{"formula": "Al5TiZn2", "sg": "No. 12", "case": "(010) in-plane biaxial strain of -2%", "xc": "r2SCAN", "mean atomic volume [Å3/atom]": 15}
{"formula": "BaCuIn", "sg": "No. 12", "xc": "PBEsol", "mean atomic volume [Å3/atom]": 27}
{"formula": "C6H11I3N2O", "sg": "P21/c", "case": "at 2 GPa", "xc": "LDA", "mean atomic volume [Å3/atom]": 11, "experimental value": "C6H11I3N2O (P21/c) at ambient pressure: volume = 13.64 Å³/atom (150 K, diffraction)"}
{"formula": "ZrIrGa5", "sg": "P4/mmm", "xc": "MACE-MPA-0 (machine-learned potential)", "mean atomic volume [Å3/atom]": 17}
{"formula": "La3N2Sn", "sg": "No. 139", "case": "P = 3 GPa", "xc": "AM05", "mean atomic volume [Å3/atom]": 23}
{"formula": "CaSc2Pt3", "sg": "P4/mmm", "case": "-3% uniaxial strain along [001]", "xc": "PBEsol", "mean atomic volume [Å3/atom]": 18}
{"formula": "Ca2AuO2Cl", "sg": "R-3m", "case": "-2% biaxial strain in the (0001) plane", "xc": "r2SCAN", "mean atomic volume [Å3/atom]": 18}
{"formula": "Co3IrTaW", "sg": "No. 160", "xc": "HSE06", "mean atomic volume [Å3/atom]": 13}
{"formula": "InNiY", "sg": "No. 12", "xc": "r2SCAN", "mean atomic volume [Å3/atom]": 21}
{"formula": "TiWRu3Co3", "sg": "P-4m2", "case": "+2% biaxial strain in the (100) plane", "xc": "PBEsol", "mean atomic volume [Å3/atom]": 13}
{"formula": "ordered Ga0.25Al0.75P0.75Sb0.25", "sg": "No. 160", "xc": "MACE-MPA-0 (machine-learned potential)", "mean atomic volume [Å3/atom]": 23}
{"formula": "BiIn2Te6Y", "sg": "No. 8", "xc": "rev-vdW-DF2", "mean atomic volume [Å3/atom]": 33}